DFT results

1. BaNiSe$_2$ [R$\bar{3}$m], +1% equibiaxial strain in (0001): SevenNet-l3i5 (machine-learned potential) mean atomic volume 24.7 Å³/atom
2. As$_2$Cl$_{12}$Cs$_4$Mg [R$\bar{3}$m], -0.5% equibiaxial strain in (10$\bar{1}$0): PBEsol (remark: doubtful) harmonic average of the effective mass of holes over crystal directions 1.826 m0
3. PtSi (platinum monosilicide) [F$\bar{4}$3m]: MS2 (remark: doubtful: it includes the strain energy of another functional's geometry) ΔE$_f$ -0.07 eV per atom; vs expt.: PtSi (Pnma): formation enthalpy = -120 kJ/mol (298.15 K)
4. MgO$_2$Sn [Pm]: HSE06@PBE computed VBM–CBM gap 2.54 eV
5. TiO2 [Fd-3m], at 4.5 GPa: GFN1-xTB (tight binding) mean atomic volume 20.0 Å³/atom; vs expt.: TiO2 (P42/mnm) at ambient pressure: volume = 10.39 Å³/atom (300 K, diffraction)
6. BaCaSn2O6 [Amm2]: r²SCAN ΔE$_f$ -2.40 eV per atom
7. CoIn$_2$O$_4$ (cobalt indate) [Fd$\bar{3}$m]: PBE+U unit-cell edge length a 9.052 Å
8. Li$_2$NbO$_6$Ta [R3], under 9 GPa pressure: PBEsol volume change -8.378 %
9. MoSSe, nanosheet, uniaxial strain of -1.5% in the sheet plane, transverse to the shortest primitive vector: HSE06@PBE (remark: doubtful) E$_{vac}$ − E$_{VBM}$ 6.16 eV
10. FeNi$_6$Pt [Pmm2]: PBE largest Pt–ligand distance in the first coordination shell 2.568 Å
11. Sn3TeSe5 [P3m1]: r2SCAN+rVV10 (remark: doubtful: it includes the strain energy of another functional's geometry) ΔE$_f$ -0.36 eV per atom
12. Al$_4$CuRu [Cmmm], -1.5% equibiaxial strain in (100): optB88-vdW computed VBM–CBM gap 0.00 eV
13. Ni$_3$Pt$_2$RuSi$_6$ [P4mm]: PBEsol net magnetization 0.04 μB/atom
14. C15 HfV2 [Fd-3m]: SevenNet-0 (machine-learned potential) mean atomic volume 16.3 Å³/atom; vs expt.: volume = 16.80 Å³/atom (diffraction)
15. Co$_2$Fe$_3$Ni$_7$ [Pmmm]: EAM (force field) (remark: without LO-TO splitting) maximum zone-center phonon frequency (no LO-TO splitting) 311 1/cm
16. rhombohedral lanthanum aluminum oxide, +0.75% strain applied along the [11$\bar{2}$0] axis: PBEsol (remark: without LO-TO splitting) maximum zone-center phonon frequency (no LO-TO splitting) 747 1/cm
17. AlAs$_3$Ga$_2$ [P3m1]: MACE-MPA-0 (machine-learned potential) mean atomic volume 23.5 Å³/atom
18. rock-salt TiC [Fm-3m]: SevenNet-l3i5 (machine-learned potential) ΔE$_f$ -0.91 eV per atom; vs expt.: formation enthalpy = -44.1 kcal/mol (298 K, composition TiC0.996, corrected with newer TiO2 formation heat, combustion calorimetry)
19. IK$_3$S [R3]: PET-MAD-S 1.6 (machine-learned potential) mean atomic volume 43.1 Å³/atom
20. Na$_3$SbS$_3$ (trisodium thioantimonite) [R3c], under 4 GPa pressure: GLLB-SC harmonic average of the effective mass of holes over crystal directions 0.752 m0
21. S$_5$SnW [C2], shear strain of +4.5% between the [010] and [100] directions: WC (remark: doubtful: the cells may differ in a second way, such as a distortion that only some of them made, so their differences needn't come from the stated change) computed VBM–CBM gap 0.61 eV
22. GaInSe$_2$ [I222], -0.5% strain applied along the [010] axis: MACE-MPA-0 (machine-learned potential) strain-induced change in total energy 0.081 meV per atom, uniaxial stress σ (positive in tension) -0.199 GPa
23. transjordanite (dinickel phosphide): WC (remark: doubtful: it includes the strain energy of another functional's geometry) ΔE$_f$ -0.54 eV per atom; vs expt.: formation enthalpy = -44 kcal/mol (298 K)
24. Ti4Co7Ge6 [Im-3m]: PBEsol unit-cell edge length a 7.560 Å, D$_{calc}$ 7.993 g/cm3, average nearest-neighbor distance 2.435 Å, shortest bond length from Ti to its first coordination sphere 2.673 Å, largest Ti–ligand distance in the first coordination shell 2.714 Å